Simulation summary

Task: estimate the HSE06, on the structure from r²SCAN+U, of the electrons alone, at long wavelengths result for spinel cobalt chromite (Fd-3m, No. 227).
Answer: optical index n 2.170 and n_max − n_min 0.000

Experimentally, MgGeO3 (phase not stated) has a refractive index of 1.741 (at 589 nm, least principal value).
Q: What does r²SCAN, of the electrons alone, at long wavelengths give for ilmenite-type magnesium metagermanate (R-3, No. 148)?
A: The optical index n is 1.838 and the n_max − n_min is 0.081.

In the lab, AlPO4 (berlinite, P3121) shows a refractive index of 1.524 (mean of ordinary and extraordinary indices, wavelength not clearly stated).
Q: What does r²SCAN, of the electrons alone, at long wavelengths give for AlPO4 (aluminum orthophosphate) (P4_2/mnm, No. 136)?
A: The optical index n is 1.384 and the n_max − n_min is 0.002.

When TlInSe2 (I4/mcm) is measured, the refractive index is 3.26 (at 1150 nm, along c, Sellmeier fit to earlier ellipsometry data).
Q: What does r²SCAN, of the electrons alone, at long wavelengths give for TlSe-type thallium indium diselenide?
A: The optical index n is 2.903 and the n_max − n_min is 0.151.

Task: estimate the r²SCAN, of the electrons alone, at long wavelengths result for Ba2HfReN5 (Pnma).
Answer: optical index n 2.626 and n_max − n_min 0.082